We ran AMSET (on r2SCAN's bands) on samarium scandate (SmScO3) [Pnma] and found that its electron drift mobility in the photodiode is 7.5 cm²/Vs and its hole drift mobility in the photodiode is 4.8 cm²/Vs.
We ran r²SCAN on ScAsS [Pnma] and found that its bulk modulus is 54 GPa.
We ran r²SCAN on α-tantalum hemicarbide [P-3m1] and found that its magnetic moment is 0.00 μ_B/atom.
We ran r²SCAN on the (100) surface of CdAs2 [I4122] and found that its surface energy γ is 0.54 J m-2.
We ran r2SCAN's bands fitted to HSE06's (with spin-orbit coupling) on Sc3InS6 [C2/c] (temperature: 900, bands: hse06, doping: 19) and found that its HSE06+SOC band gap of the bands used (negative for band overlap) is 2.19 eV.
Measurements on ZnSnP2 (I-42d) find a band gap of 1.67 eV (295 K, band-to-band photoluminescence). When chalcopyrite zinc tin phosphide is calculated with evGW0, the theoretical band gap Eg is 1.80 eV.
When Hf2ZrN2 [R-3m] is calculated with r²SCAN, the density ρ is 11.25 g/cc, the decomposition energy ΔEd (compound minus competing phases) is 5 meV atom⁻¹ and the DOS at EF is 0.27 per eV per atom.
When Li2ThTe3 [C2/m] is calculated with HSEsol, the theoretical band gap Eg is 1.75 eV.
In the lab, Ba5In4Te4S7 (Imm2) shows a band gap of 2.13 eV (optical absorption edge). We ran HSE on Ba5In4Te4S7 [Imm2] and found that its theoretical smallest direct gap is 2.05 eV.
Measurements on TbFeO3 (Pnma) find a volume of 11.39 Å³/atom (diffraction). We ran r2SCAN+U on TbFeO3 [Pnma] and found that its V/N is 11.3 Å³/atom.
We ran HSE on LuBiO3 [R3c] and found that its theoretical band gap Eg is 4.25 eV.
When Ba2VN3 [Cmce] is calculated with r²SCAN, the max. principal κL (300 K, BTE, r2SCAN) is 2.94 W m-1 K-1.
When CaAgZn [Pnma] is calculated with r²SCAN, the formation enthalpy is -0.30 eV atom⁻¹.
When HfV2O6 [C2/m] is calculated with r2SCANh (remark: the magnetic order is undecided), the magnetic moment is 0.00 μ_B/atom.
When Mo3N2 [R-3m] is calculated with Boltzmann equation in r2SCAN, the off-diagonal fraction κOD/κL at 300 K (BTE, r2SCAN) is 0.95 % and the mean relative phonon linewidth at 300 K (r2SCAN) is 1.3 %.
We ran HSEsol on Al2SnTe [I-42d] and found that its low-frequency dielectric constant is 13.0.